Sn2Ge5Si [No. 156], point defect B_Si, 1-in-4 replacement | optB88-vdW (remark: doubtful) | substitution energy: 0.87 eV
columbium (Nb) | PBEsol | volume: 17.4 Å³/atom [experiment: volume = 18.56 Å³/atom (diffraction)]
W2SSe3 [P3m1], Sb substituting for Se (site 2 of 3), 1 in 12 | PET-OMat-S (machine-learned potential) (remark: doubtful: it includes the strain energy of another functional's geometry) | substitution energy: 1.65 eV
In6TeS2Se3, nanosheet | PBE | mean distance to the nearest neighbour: 2.647 Å | height between the outermost atoms: 5.636 Å | lattice constant a: 7.054 Å | mean distance from Te to its 3 nearest neighbours: 2.865 Å | mean distance from S to its 3 nearest neighbours: 2.566 Å
LiAsSe2 [Cc], (010) surface, 8.1 Å film | PBEsol | ionization potential: 5.32 eV
WSeTe [P-3m1], sheet, 3 layers | r²SCAN+rVV10 (remark: doubtful) | electron affinity: 3.48 eV
MoVS4 [No. 187], point defect I_S (next to 3 Mo), 1-in-16 replacement | PBE+D3(BJ) | lattice constant a: 3.157 Å | lattice constant c: 11.93 Å | mean distance from the doped site to its 3 nearest neighbours: 2.730 Å | change in volume per atom: 1.777 %
PbBi2Te4, nanosheet | PBE | hole mass (harmonic mean over directions): 0.601 m_e
In2TeSe [R3m], As substituting for Se, 1 in 7 | r²SCAN+rVV10 | calculated widest gap near the Fermi level: 0.276 eV | calculated gap between filled and empty levels: 0.000 eV
KLaTi2O6(100) slab [No. 121], d_slab = 8.2 Å | HSE03 | calculated smallest direct gap: 3.626 eV
Nb3S2O2 [No. 6] | SevenNet-l3i5 (machine-learned potential) | formation energy: -1.45 eV/atom
ZrTiInC [No. 187] | r2SCAN | density of states within about 0.4 eV of the Fermi level: 0.313 states/eV per atom
Zn2STe [R3m], (11-20) surface, 8.2 Å film | PBE | calculated band gap: 1.81 eV [experiment: bulk ZnS0.5Te0.5 (alloy): band gap = 2.36 eV]
Sc2InN3(100) slab [No. 11], d_slab = 11.1 Å | PBE | work function: 4.93 eV
HfZr3C4 [No. 123], neutral point defect Va_Zr (site 2 of 2), supercell of 32 atoms | PBEsol | density of states within about 0.4 eV of the Fermi level: 0.253 states/eV per atom
Cd3ZnTe2Se2 [No. 38] | Stillinger-Weber (force field) | volume: 29.3 Å³/atom
In2AlP3(11-20) slab [No. 156], d_slab = 8.2 Å | vdW-DF-cx | ionization potential: 5.51 eV
Zr8SiCN6 [C2/m] | r2SCAN | density of states within about 0.4 eV of the Fermi level: 0.295 states/eV per atom
InGa2Al2N5 [No. 8] | PET-OMat-S+D3(BJ) (machine-learned potential) | longitudinal speed of sound in a polycrystal: 7.545 km/s | transverse speed of sound in a polycrystal: 4.290 km/s | elastic Debye temperature: 623.8 K
Pt3S2Se4 [No. 164], neutral point defect S_Se (site 2 of 2), 36 atoms per supercell, pure elements as reference | optB88-vdW (remark: doubtful: it includes the strain energy of another functional's geometry) | formation energy: -0.42 eV
elemental selenium (Se) [No. 152], point defect Sb_Se, dopant: Sb, 5.56% | PBE+D3(BJ) | lattice constant a: 4.049 Å | lattice constant c: 5.156 Å | mean distance from the doped site to its 2 nearest neighbours: 2.661 Å | change in volume per atom: -0.492 %
TiTa2NbAl12 [No. 47] | PBE (remark: doubtful: the average over energy may be far from the value at the Fermi level itself, and can even change the other way) | density of states within about 0.4 eV of the Fermi level: 0.248 states/eV per atom
disilver carbonate (Ag2CO3) [No. 11] | r2SCAN | calculated smallest direct gap: 1.534 eV
CoMnCTe [No. 31] | SevenNet-l3i5 (machine-learned potential) | volume: 14.7 Å³/atom
Nb2CS2, Ta substituting for Nb in a sheet, 1 in 14 | PBE (remark: doubtful) | density of states within about 0.4 eV of the Fermi level: 0.267 states/eV per atom
Al2PSb [R3m], (11-20) surface, 8.3 Å film | r2SCAN | ionization potential: 5.37 eV
Hf8C5 [R-3m], neutral C vacancy (site 1 of 3), 26-atom cell, C-rich | r2SCAN (remark: doubtful: it includes the strain energy of another functional's geometry) | formation energy: 3.53 eV
Al2GaP2As [No. 44], neutral point defect Ga_Al, supercell of 30 atoms | HSE06@PBE | calculated widest gap near the Fermi level: 2.096 eV | calculated gap between filled and empty levels: 2.096 eV
HfTiGe2Si2 [C2] | PET-OMat-S (machine-learned potential) | volume: 16.2 Å³/atom
W4S5Se3 [Cm], sheet, 2 layers | LDA | calculated smallest direct gap: 1.393 eV
Zr3Ti2VC6 [No. 12] | PET-OMAD-S (machine-learned potential) | lowest optical phonon at the zone centre (negative if imaginary): 182.7 cm⁻¹
ilmenite-type MnNiO3 [R-3], (0001) surface, 4.6 Å film | PBE (remark: not the ground state; doubtful) | ionization potential: 5.35 eV